Simulation summary

HSE run on rock-salt PbSe (space group Fm3̄m, cubic), -2.4% [111] uniaxial strain finished: calculated band-gap energy = 0.54 eV; vs measured: unstrained PbSe (Fm-3m): band gap 0.28 eV (300 K)
HSE run on Cu3Au-type VIr₃, external pressure of 3 GPa finished: calculated band-gap energy = 0.00 eV
PBEsol+D3 run on SiSe₂ (space group I4̄2d, tetragonal) (remark: doubtful: it relaxed to a cell whose proportions differ from the given one's by over 8%) finished: calculated band-gap energy = 2.15 eV; vs measured: SiSe2 (phase not stated): band gap 2.4 eV
LDA run on Bi₂S₃ (space group R3̄c, rhombohedral) finished: calculated band-gap energy = 0.84 eV; vs measured: Bi2S3 (phase not stated): band gap 1.3 eV (direct, approximate)
optB88-vdW run on Cs3NaMoWO8 (space group P3m1), +0.5% biaxial strain in the (0001) plane finished: calculated band-gap energy = 4.65 eV
r²SCAN run on TiAg₂ (space group Cmcm, orthorhombic), at the lattice parameters of TiCu₂ finished: calculated band-gap energy = 0.00 eV
MS0 run on LiMoOsAl (space group F4̄3m, cubic), under biaxial strain of +2.4% in the (001) plane finished: calculated band-gap energy = 0.00 eV
LDA run on TeS₂ (space group C2, monoclinic), external pressure of 3 GPa finished: calculated band-gap energy = 0.68 eV
PBE0 run on ordered Hf₀.₅Zr₀.₅O₂ (space group Pmmn, orthorhombic), superlattice with 2/2 periodicity finished: calculated band-gap energy = 6.65 eV
GGA-PBEsol run on Si₅C₃ (space group I4̄2m, tetragonal) (remark: doubtful: the gap is so narrow that the bands may be crossed or inverted) finished: calculated band-gap energy = 0.05 eV
DD-PBE0 run on BaSrMgMoO6 (space group F-43m) finished: calculated band-gap energy = 3.96 eV
r2SCAN+rVV10 run on HfSe₃ (space group P2₁/m, monoclinic), +1.5% [010] uniaxial strain, lateral dimensions fixed finished: calculated band-gap energy = 0.65 eV; vs measured: unstrained HfSe3 (ZrSe3 type, P21/m): optical gap 1.02 eV (diffuse reflectance spectroscopy)
vdW-DF3-opt2 run on MgZn4SeTe4 (space group Imm2), on the lattice of CdZn4SeTe4 finished: calculated band-gap energy = 1.15 eV
LDA run on BiAs3S6 (space group P21/m) finished: calculated band-gap energy = 0.77 eV
LDA run on Ta₅Rh (space group P4/mmm, tetragonal) finished: calculated band-gap energy = 0.00 eV
TM run on VNi₅ (space group P4/mmm, tetragonal) finished: calculated band-gap energy = 0.00 eV
HSE run on Li₃GdAs₂ (space group P3̄m1, trigonal) finished: calculated band-gap energy = 0.28 eV
HSE run on SrIrSi (space group P4/nmm, tetragonal) finished: calculated band-gap energy = 0.00 eV
r2SCAN-L run on LaGa3Al2 (space group P-3m1) finished: calculated band-gap energy = 0.00 eV
GGA-PBEsol run on In3Ga2As5 (space group R3m), +1.5% biaxial strain in the (0001) plane (remark: doubtful: the gap is so narrow that the bands may be crossed or inverted) finished: calculated band-gap energy = 0.04 eV
HSE run on Fe₂BiSbO₈ (space group Immm, orthorhombic), +0.8% [100] uniaxial strain finished: calculated band-gap energy = 2.03 eV
MS1 run on BaPbWO₆ (space group P312, trigonal) finished: calculated band-gap energy = 1.49 eV
B3PW91 run on NaAcPb2S4 (space group I4/mmm) finished: calculated band-gap energy = 1.87 eV
r2SCAN+SOC run on MgCd3Te4 (space group Pmm2) finished: calculated band-gap energy = 1.33 eV
r²SCAN run on In₃GaP₃As (space group Cm, monoclinic), (001) plane strained biaxially by +2.4%, remaining dimensions unchanged finished: calculated band-gap energy = 0.48 eV
mBJ run on ordered Cs₀.₇₅K₀.₂₅Au (space group Pm3̄m, cubic), at the lattice parameters of Cs₃RbAu₄ finished: calculated band-gap energy = 2.24 eV
rVV10 run on Sr₂SBr₂ (space group R3̄m, rhombohedral) finished: calculated band-gap energy = 3.39 eV
HSE run on Ga₄PAs₂Sb (space group I4̄, tetragonal) finished: calculated band-gap energy = 1.18 eV
r²SCAN run on Al₂Tl₂TeSe₃ (space group P3m1, trigonal) finished: calculated band-gap energy = 0.00 eV
HSE run on MgLiVO₄ (space group Cmcm, orthorhombic) finished: calculated band-gap energy = 5.23 eV; vs measured: band gap 3.43 eV (powder, UV-Vis diffuse reflectance)
HSE run on YIn₄GaN₆ (space group C2/m, monoclinic) finished: calculated band-gap energy = 1.13 eV
r2SCAN+SOC run on Al₂In₂PAsSb₂ (space group Cm, monoclinic), -1% [100] uniaxial strain (remark: doubtful: the gap is so narrow that the bands may be crossed or inverted) finished: calculated band-gap energy = 0.05 eV